Calculated properties

Q: What does MACE-MPA-0 (machine-learned potential) give for ordered Cu2ZnSi0.5Ge0.5S2Te2 in Amm2?
A: The cell volume per atom is 23.1 Å3/atom.

Task: estimate the MACE-MPA-0 (machine-learned potential) result for Cs2CdF4 in I4/mmm (on the lattice of Cs2MnF4).
Answer: Voigt–Reuss–Hill shear modulus 15.87 GPa, Young's modulus (Voigt–Reuss–Hill average) 42.27 GPa, c11 81.92 GPa, c12 26.03 GPa, c13 25.74 GPa and c33 61.20 GPa

Task: estimate the DFT-r2SCAN result for Ni5Al3 in Cmmm.
Answer: computed E_gap 0.00 eV

Task: estimate the DFT-r2SCAN result for Nb4Mo3Ni2 in P-3m1 (-1.5% uniaxial strain along [1-100]).
Answer: average DOS within approximately ±0.2 eV of the Fermi level 1.023 states/eV per atom, E(ε) − E(0) 1.824 meV atom⁻¹ and stress along the uniaxial loading direction (positive for tension) -2.622 GPa

Task: estimate the TM result for TaFePt2 in I4/mmm (spins up-up-down).
Answer: average DOS within approximately ±0.4 eV of the Fermi level 0.544 states/eV per atom, spin polarization near EF -14.62 %, largest local magnetic moment (spin contribution) 2.284 μ_B and energy referenced to the calculation started from parallel spins 65.88 meV per Fe atom

Q: What does PET-OMat-S (machine-learned potential) give for V3NbAl2N2 in P3m1?
A: The cell volume per atom is 12.5 Å3/atom.

Task: estimate the EAM (force field) result for Fe2Co3Pt4 in C2/m.
Answer: cell volume per atom 12.6 Å3/atom

Q: What does WC give for Ru2N in I4_1/amd?
A: The computed E_gap is 0.00 eV.

Task: estimate the PET-OMat-S (machine-learned potential) result for In4B2N4AsP in Cm.
Answer: incompressibility 114 GPa

Task: estimate the r2SCAN+D4 result for Al2GaPAs2 in Imm2 (+2.25% shear strain between [100] and [001]) (remark: doubtful: the differences between the cells may be largely numerical noise or rounding).
Answer: effective mass of electrons 0.33 m_0

Q: What does non-SCC DFTB+LJ (tight binding) give for r-BN in R3m (at 6 GPa) (remark: doubtful)?
A: The hole effective mass (harmonic mean over directions) is 0.932 m_0.

Q: What does HSE06@PBE give for ordered Cd0.5Zn0.5Te in R3m (-3% biaxial strain in the (0001) plane, other dimensions held)?
A: The computed lowest direct band-gap energy E_dir is 1.738 eV.

Q: What does DFT-r2SCAN give for TaMoCo8Al2 in P3m1?
A: The magnetization M is 1.12 μB/atom.

Task: estimate the DFT-PBEsol result for PbFCl-type GdOCl (+1.5% uniaxial strain along [001]).
Answer: lattice constant a 3.887 angstrom, cell length c 6.742 angstrom, ρ 6.806 g cm⁻³, mean nearest-neighbour (NN) spacing 2.527 angstrom, minimum first-shell coordination distance d_min of Cl 3.057 angstrom and maximum distance from Cl to its first-shell neighbors 3.887 angstrom
Experimentally, unstrained GdOCl (P4/nmm) has a = 3.95, c = 6.672 Å (powder X-ray diffraction).

Q: What does DFT-r2SCAN give for Fe7Si2O12 in C2/c?
A: The lattice constant a is 8.261 angstrom, the b-axis length is 8.259 angstrom, the cell length c is 13.00 angstrom, the ρ is 4.998 g cm⁻³, the mean nearest-neighbour (NN) spacing is 1.817 angstrom and the conventional-cell β is 106.8 degrees.

Task: estimate the PET-OMat-S+D3(BJ) (machine-learned potential) result for C6H12 in P2_1/c (at 3 GPa).
Answer: cell volume per atom 6.3 Å3/atom
In the lab, C6H12 (P21/c) at ambient pressure shows a volume of 8.02 Å³/atom (110 K, diffraction).